Calculated properties

CaAg₆Si₂ (P4/mmm) was studied in DFT (LDA), where its atomic volume equals 17.2 Å³/atom.
cubic TiH₂ was studied in DFT (LDA), where its atomic volume equals 6.8 Å³/atom. In experiments on it, the volume is 7.42 Å³/atom (diffraction).
ScCr₂Si₂ (I4/mmm) was studied in DFT-PBEsol (remark: not the ground state), where its atomic volume equals 14.2 Å³/atom.
BaSr₃Zr₄O₁₂ (P4̄2m) ((001) biaxial strain, ε = -0.5%) was studied in DFT-PBEsol, where its atomic volume equals 13.8 Å³/atom.
Within DFT (LDA), Ca5Pb4Al (P4/mmm) is found to have an atomic volume of 26.7 Å³/atom.
Within DFT-PBEsol, LuSiNO₂ (Imma) is found to have an atomic volume of 9.3 Å³/atom.
Within DFT (LDA), YCo₂Sb₂ (I4/mmm) is found to have an atomic volume of 18.2 Å³/atom.
Ti₂NbN₃ (Immm) ((010) biaxial strain, ε = -3%) was studied in PET-MAD-S 1.6 (machine-learned potential), where its atomic volume equals 9.5 Å³/atom.
Au₂Cu₃ (R3̄m) was studied in EAM (force field), where its atomic volume equals 14.2 Å³/atom.
Within rev-vdW-DF2, ZrSn₂PtS₈ (P3m1) ([11̄00] axis strained uniaxially by +1%) is found to have an atomic volume of 21.7 Å³/atom.
Within HSE06+D3, CSe₂ (Pbcn) is found to have an atomic volume of 33.9 Å³/atom.
Within hybrid DFT (HSE06), K2Cd2STeSe (Cm) (-0.75% biaxial strain in the (001) plane) is found to have an atomic volume of 32.0 Å³/atom.
Within hybrid DFT (HSE06), HgTa₂O₆ (P4₂/mnm) ((001) biaxial strain, ε = -1.5%) is found to have an atomic volume of 12.5 Å³/atom.
Nb₅Ni (Cmmm) ([001] axis strained uniaxially by -1%) was studied in MACE-MPA-0 (machine-learned potential), where its atomic volume equals 17.0 Å³/atom. Experiment gives unstrained Nb5Ni (Fd-3m) a volume of 16.44 Å³/atom (diffraction).
FeTi₂Si₂ (P4/mbm) was studied in DFT (r2SCAN) (remark: doubtful), where its atomic volume equals 14.0 Å³/atom.
Within MS0, AgAlO₂ (P6₃/mmc) ((112̄0) biaxial strain, ε = +2.4%) is found to have an atomic volume of 11.4 Å³/atom. In experiments on unstrained AgAlO2 (P63/mmc), the volume is 11.09 Å³/atom (diffraction).
CaYAg₂Ga₄ (Amm2) ([100] axis strained uniaxially by -4.5%) was studied in DFT-PBEsol, where its atomic volume equals 18.6 Å³/atom.
Mn₂FeCoC₄ (I4̄) was studied in hybrid DFT (HSE06) (remark: doubtful), where its atomic volume equals 10.3 Å³/atom.
Within DFT-PBEsol, Nb₅V₂ (I4/mmm) ((001) biaxial strain, ε = -3.6%) is found to have an atomic volume of 15.7 Å³/atom.
Within PET-OMat-S (machine-learned potential), Nb₃CoNi₂Si₃ (P3m1) ((0001) biaxial strain, ε = +1%) is found to have an atomic volume of 15.4 Å³/atom.
β-V₂O₅ was studied in rev-vdW-DF2, where its atomic volume equals 11.5 Å³/atom. When V2O5 (Pmmn) is measured, the volume is 12.65 Å³/atom (diffraction).
Within PET-MAD-S 1.6 (machine-learned potential), Ca3WO6 (P21/c) (at 3 GPa) is found to have an atomic volume of 12.5 Å³/atom. In experiments on Ca3WO6 (P21/c) at ambient pressure, the volume is 12.91 Å³/atom (diffraction).
wurtzite CdSe (P63mc) (+2.4% uniaxial strain along [1-100]) was studied in OFR2, where its atomic volume equals 28.4 Å³/atom. In the lab, unstrained CdSe (P63mc) shows a volume of 28.05 Å³/atom (diffraction).
Fe5CoNi (Cm) (-3% biaxial strain in the (100) plane) was studied in DFT (r2SCAN), where its atomic volume equals 11.2 Å³/atom.
RbMgSb (P4/nmm) was studied in rSCAN, where its atomic volume equals 34.1 Å³/atom.
Within r2SCAN+D3(BJ), P₃Se₃O₂ (I4/mmm) is found to have an atomic volume of 16.0 Å³/atom.
ScTaO₄ (P2₁2₁2) was studied in MACE-MPA-0+D3(BJ) (machine-learned potential), where its atomic volume equals 11.8 Å³/atom.
rhombohedral graphite (C) (R3̄m) (at 2 GPa) was studied in rev-vdW-DF2, where its atomic volume equals 8.4 Å³/atom. Measurements on C (R-3m) at ambient pressure find a volume of 8.74 Å³/atom (diffraction).
MnNi₃S₄ (P4̄3m) was studied in DFT (LDA), where its atomic volume equals 15.7 Å³/atom.
RaMgPH (P3m1) was studied in PET-MAD-S 1.6 (machine-learned potential), where its atomic volume equals 23.6 Å³/atom.
Within hybrid DFT (HSE06), Cu3N (Pm-3m) is found to have an atomic volume of 13.9 Å³/atom. As measured, it has a volume of 13.87 Å³/atom (diffraction).
Within vdW-DF-cx, TiNiCl₆ (P3̄1m) is found to have an atomic volume of 21.8 Å³/atom.